Computed values

| Formula | Symmetry | Case | measured | Theory | Remark | Result |
|---|---|---|---|---|---|---|
| SnSi4C5 | R3m | neutral Si vacancy (site 2 of 4), 30-atom cell, from the pure elements | - | SevenNet-l3i5 (machine-learned potential) | - | defect formation energy 6.5 eV |
| zinc-blende InP | F-43m | (110) surface, 22.9 Å film | bulk InP (zinc blende, F-43m): band gap = 1.34 eV (300 K) | HSE06@PBE | - | calculated minimum direct band gap 1.569 eV |
| fluorite-type lanthanum dihydride | - | - | formation enthalpy = -208 kJ/mol (roughly) | r2SCAN+D4 | - | heat of formation -0.8 eV atom⁻¹ |
| MgSc2GeO6 | P21/c, #14 | N(O) (site 1 of 3), substituted fraction x = 1/24 | - | r2SCAN+D3(BJ) | - | net magnetic moment of the simulation cell (spin only) 1 Bohr magnetons; largest on-site spin moment 0.608 Bohr magnetons |
| LuNi4As2 (001) surface | P42/mnm, #136 | 7.4 Å thick | - | PBEsol | - | mean distance to the closest neighbouring atom 2.385 angstrom; slab thickness between the outermost nuclei 5.931 angstrom; shortest interatomic distance d_min 2.284 angstrom |
| α-GeSe | Pnma | sheet, 3 layers | GeSe (orthorhombic (GeS-type, Pnma)): ionisation energy = 5.47 eV (photoemission) | PBE | - | VBM depth below vacuum 4.5 eV |
| tantalum(IV) carbide (TaC) | P63/mmc, #194 | - | - | PBEsol | - | density of states within about 0.4 eV of the Fermi energy 0.381 states/eV per atom |
| W4SSe7 | Cm | sheet, 2 layers | - | HSE06@PBE | doubtful | VBM depth below vacuum 5.0 eV |